Simulation summary

compound  space group  case  method  remark  result  experiment
Mo4S3Se4Te  Pm  -  GFN1-xTB (tight binding)  doubtful: it relaxed to a cell whose proportions differ from the given one's by over 8%  hole conductivity effective mass (directional harmonic mean) 1.061 m₀; Hill shear modulus 26.31 GPa; modulus of elasticity (Hill average) 67.63 GPa; Poisson's ratio (Voigt–Reuss–Hill average) 0.285  -
rutile GeO2  P4_2/mnm  +1.2% (001) biaxial strain  rigid-ion Morse (force field)  -  mean atomic volume 10 Å³ per atom  unstrained GeO2 (P42/mnm): volume 9.20 Å³/atom (diffraction)
Mg2CdZn2S5  R3m  -  DFT (PBEsol)  -  volumetric mass density 3.471 g/cm3; average nearest-neighbor distance ⟨dNN⟩ 2.377 Å; cell parameter a 3.933 Å; unit cell dimension c 48.42 Å; ⟨dNN⟩ (S site, 4-fold coordination) 2.414 Å  -
Li4SrSe2I2  P4/mmm  -2% [110] uniaxial strain  DFT (PBEsol)  -  hole conductivity effective mass (directional harmonic mean) 0.659 m₀; energy difference ΔE with respect to the unstrained lattice 1.561 meV/atom; stress along the uniaxial loading direction (positive for tension) -0.920 GPa  -